Simulation summary

| Formula | Space group | Case | Method | Remark | Result | experiment |
|---|---|---|---|---|---|---|
| stannite Cu2ZnGeSe4 | I-42m | - | r²SCAN | - | unit-cell edge length a 5.579 Å; cell length c 11.19 Å; density 5.541 g cm⁻³; avg. NN distance rNN 2.405 Å; smallest first-neighbour distance of zinc 2.477 Å; d_max from Zn to its first coordination shell 2.477 Å | a = 5.61, c = 11.047 Å (stannite, 300 K), density = 5.54 g/cm³ (tetragonal stannite, calculated from X-ray cell) |
| Sr2Mg3O5 | Immm | - | r²SCAN | - | unit-cell edge length a 3.381 Å; lattice constant b 4.110 Å; cell length c 18.57 Å; density 4.223 g cm⁻³; avg. NN distance rNN 2.138 Å; mean Sr–neighbor distance (8 nearest neighbors) 2.669 Å | - |
| SrMgAu2Sn | I-4m2 | - | r²SCAN | - | unit-cell edge length a 4.482 Å; cell length c 12.03 Å; density 8.584 g cm⁻³; avg. NN distance rNN 2.897 Å | - |
| WAl2 | Cmcm | under an applied pressure of 6 GPa | r²SCAN | - | unit-cell edge length a 3.678 Å; lattice constant b 13.02 Å; cell length c 3.635 Å; density 9.070 g cm⁻³; avg. NN distance rNN 2.595 Å; smallest first-neighbour distance of tungsten 2.605 Å | - |
| Pt2Mo-type MoNi2 | - | - | r²SCAN | - | unit-cell edge length a 2.596 Å; lattice constant b 3.635 Å; cell length c 7.638 Å; density 9.829 g cm⁻³; avg. NN distance rNN 2.524 Å; smallest first-neighbour distance of molybdenum 2.524 Å | - |
| MgPb2Se3 | P-3m1 | - | PBEsol | - | unit-cell edge length a 4.157 Å; cell length c 10.31 Å; density 7.269 g cm⁻³; avg. NN distance rNN 2.907 Å; smallest first-neighbour distance of magnesium 2.796 Å; d_max from Mg to its first coordination shell 2.796 Å | - |
| Al2BPAs2 | P3m1 | - | r²SCAN | - | unit-cell edge length a 3.758 Å; cell length c 9.383 Å; density 3.553 g cm⁻³; avg. NN distance rNN 2.252 Å; smallest first-neighbour distance of aluminum 2.363 Å; d_max from Al to its first coordination shell 2.427 Å | - |
| Sn2Si3C4Ge | I-4m2 | - | r²SCAN | - | unit-cell edge length a 3.413 Å; cell length c 24.66 Å; density 5.115 g cm⁻³; avg. NN distance rNN 2.040 Å | - |
| ordered Sn0.5Si0.5O2 | Cmmm | - | r²SCAN | - | unit-cell edge length a 6.250 Å; lattice constant b 6.422 Å; cell length c 2.945 Å; density 5.923 g cm⁻³; avg. NN distance rNN 1.833 Å | - |
| MgTiCuZn | F-43m | - | r²SCAN | - | unit-cell edge length a 6.222 Å; density 5.545 g cm⁻³; avg. NN distance rNN 2.694 Å; smallest first-neighbour distance of magnesium 2.694 Å; d_max from Mg to its first coordination shell 2.694 Å | - |
| AgCu2PS4 | Pmn21 | +1.6% equibiaxial strain in (001) | r²SCAN | - | unit-cell edge length a 7.756 Å; lattice constant b 6.368 Å; cell length c 6.109 Å; density 4.339 g cm⁻³; avg. NN distance rNN 2.193 Å; smallest first-neighbour distance of phosphorus 2.082 Å | AgCu2PS4 (Pmn21): a = 7.632, b = 6.292, c = 6.176 Å (single crystal, 293 K, single-crystal X-ray diffraction, on the paper's own axes) |
| HfV2Mn3 | P4/mmm | - | r²SCAN | doubtful | unit-cell edge length a 3.038 Å; cell length c 9.736 Å; density 8.228 g cm⁻³; avg. NN distance rNN 2.630 Å; mean Hf–neighbor distance (14 nearest neighbors) 3.005 Å | - |